DFT results

InAl3As2Sb2 (11-20) (P3m1, #156), 6.4 Å film by HSE06 -> average nearest-neighbor distance 2.548 Å, slab thickness between the outermost nuclei 5.217 Å, shortest nearest-neighbor distance 2.408 Å
γ-Nb5Si3, As-on-Si substitution (As_{Si}), 1 in 12 by r2SCAN -> length of lattice vector a 7.545 Å, length of lattice vector c 5.270 Å, avg. dopant–NN distance (11 neighbors) 2.828 Å, change in average atomic volume 0.269 %
WMoC (100) (Pca21, #29), 12.1 Å film by PBEsol -> DOS near E_F (about ±0.2 eV) 0.593 states/eV per atom
Nb5V3Pd (Imm2) by MACE-MPA-0 (machine-learned potential) -> E_form -0.05 eV atom⁻¹
CaLa2As2 (P4/mbm, #127) by PET-OMat-S (machine-learned potential) -> stiffness matrix element C44 33.22 GPa, polycrystalline Poisson's ratio ν (Hill average) 0.233, polycrystalline P-wave velocity 4.207 km s⁻¹, S-wave velocity of the polycrystalline material 2.483 km s⁻¹, Debye temperature from elastic constants 269.9 K
HfSn4Se10 (P-3m1, #164), S-on-Se substitution (S_{Se}) (site 2 of 5), 2.5% S by r2SCAN+D3(BJ) -> computed largest gap near E_F 0.878 eV, computed energy gap between occupied and unoccupied states 0.878 eV
Sn2GeSi2 (100) (C2/m, #12), 10.4 Å film, hydrogen-capped by LDA -> conduction band minimum below the vacuum level 3.92 eV
CaGa4 (I4/mmm) by PBEsol+D3(BJ) -> DOS near E_F (about ±0.2 eV) 0.208 states/eV per atom
CrPtNi3 (100) (C2/m, #12), 19.0 Å film by MACE-MPA-0 (machine-learned potential) -> surface energy γ 2.32 J/m²
ZnMn2Te4 (I41/amd, #141), Cd-on-Zn substitution (Cd_{Zn}), 1 in 4 by r2SCAN -> length of lattice vector a 8.193 Å, length of lattice vector c 11.64 Å, avg. dopant–NN distance (4 neighbors) 2.786 Å, change in average atomic volume 1.873 %
CdSbO2F (P21/m, #11) by r2SCAN+D3(BJ) -> E_form -1.73 eV atom⁻¹
perovskite LaInO3, Lu-on-La substitution (Lu_{La}), 1 in 8 by AM05 -> computed largest gap near E_F 2.788 eV, computed energy gap between occupied and unoccupied states 2.788 eV
C54 TiGe2 (001), 8.7 Å film by PBEsol -> DOS near E_F (about ±0.2 eV) 0.931 states/eV per atom
LaScO3 (R3c, #161) by LDA -> atomic volume 12.8 A^3/atom [lab value: LaScO3 (Pnma): volume = 13.31 Å³/atom (diffraction)]
Nb6GaGe (Pm-3) by r2SCAN -> atomic volume 17.1 A^3/atom
LiLuSTe (11-20) (P3m1, #156), 10.2 Å film by AM05 -> computed lowest direct band-gap energy E_dir 1.947 eV
Ba3SrIn4P4 (I4mm, #107) by PET-MAD-S 1.6 (machine-learned potential) -> B_0 34 GPa
LaPdGa5 (P4/mmm, #123), neutral Ga vacancy (V_{Ga}) (3-fold site), 28-atom cell, from the pure elements by PET-OMAD-S (machine-learned potential) -> defect formation energy 0.70 eV
In3AlGaP2As3 (Pm, #6) by PBEsol -> atomic volume 24.9 A^3/atom
RhGa4 (P-421c) by PBEsol -> E_form -0.32 eV atom⁻¹
Ba2MgSi2O7 (P-421m), Sn substituting for Si, 1 in 8 by HSE06 -> length of lattice vector a 8.262 Å, length of lattice vector c 5.481 Å, avg. dopant–NN distance (4 neighbors) 1.938 Å, change in average atomic volume 2.227 %
TiAg4 (100) (I4/m, #87), 9.6 Å film by HSEsol -> E_vac − E_F 4.43 eV
Nb8Ir (I4/mmm), (100) surface, 14.5 Å film by PBEsol -> DOS near E_F (about ±0.2 eV) 1.037 states/eV per atom
Sc5FeZn4 (P4/mmm, #123), Al-on-Zn substitution (Al_{Zn}) (next to 8 Sc and 6 Zn), 1 in 16 by OFR2 (remark: doubtful: it includes the strain energy of another functional's geometry) -> energy of substitution -0.14 eV